CdCaLi4Ge2 [R-3m, No. 166] by DFT (PBE) => electronic DOS in a window of about ±0.2 eV centered on the Fermi energy 0.239 states/eV per atom
SnWS3Te [P21/m, No. 11] by rVV10 => softest optical mode frequency at q = 0 (negative if unstable) 16.84 cm⁻¹
Al2Y5LaO12 [Cm, No. 8], applied [001]–[010] shear of +3.38% by r2SCAN meta-GGA => mean nearest-neighbour distance 1.993 Å, minimum distance from Al to its nearest neighbors 1.760 Å, maximum first-shell Al–neighbour separation r_max 1.782 Å
LiInS2 [P3m1] by DFT-LDA (remark: without LO-TO splitting) => highest optical phonon frequency at Γ 452 cm⁻¹ [experiment: LiInS2 (Pna21): highest zone-centre phonon = 400.4 cm⁻¹ (single crystal, polarized infrared reflectivity fit)]
B1 SiC, [111] axis strained by +3.6%, remaining dimensions unchanged by GFN1-xTB (tight binding) (remark: without LO-TO splitting) => highest optical phonon frequency at Γ 246 cm⁻¹ [experiment: unstrained SiC (3C (zinc blende), F-43m): highest zone-centre phonon = 797.5 cm⁻¹ (292 K, FTIR reflectance)]
cubic CsGeI3 [Pm-3m] by r2SCAN meta-GGA => a 5.961 Å, ρ 4.596 g/cm^3, mean nearest-neighbour distance 3.227 Å [experiment: a = 6.05 Å (cubic perovskite, 573 K)]
Ti3Ta3C4N2 [P4mm], +2.4% shear strain between [110] and [001] by DFT (PBEsol) => electronic DOS in a window of about ±0.4 eV centered on the Fermi energy 0.358 states/eV per atom
VCr2N3 [R32] by SevenNet-l3i5 (machine-learned potential) => VRH shear modulus G 182.5 GPa, VRH-averaged elastic modulus E 469.9 GPa, C11 567.7 GPa, C12 285.8 GPa, C13 181.7 GPa, C33 906.6 GPa
Co7Hf4Ge6 [Im-3m, No. 229], applied [110]–[001] shear of +4.5% by DFT (PBEsol) => mean nearest-neighbour distance 2.448 Å, minimum distance from Ge to its nearest neighbors 2.362 Å, maximum first-shell Ge–neighbour separation r_max 2.457 Å
Cu [Fm-3m, No. 225], at a pressure of 6 GPa by DFT-LDA => electronic DOS in a window of about ±0.2 eV centered on the Fermi energy 0.283 states/eV per atom, avg. Fermi velocity vF 11.20 10⁵ m/s
TaAg2AsO6 [R-3, No. 148] by MACE-MPA-0 (machine-learned potential) => VRH shear modulus G 80.05 GPa, VRH-averaged elastic modulus E 209.3 GPa, ν (Hill average) 0.307, longitudinal sound velocity vl (polycrystalline) 5.938 km/s, transverse wave speed cT in a polycrystalline solid 3.132 km/s, Debye characteristic temperature from elastic data 461.2 K
SbTaC2 [R3m, No. 160] by r2SCAN+rVV10 => me* 0.48 m0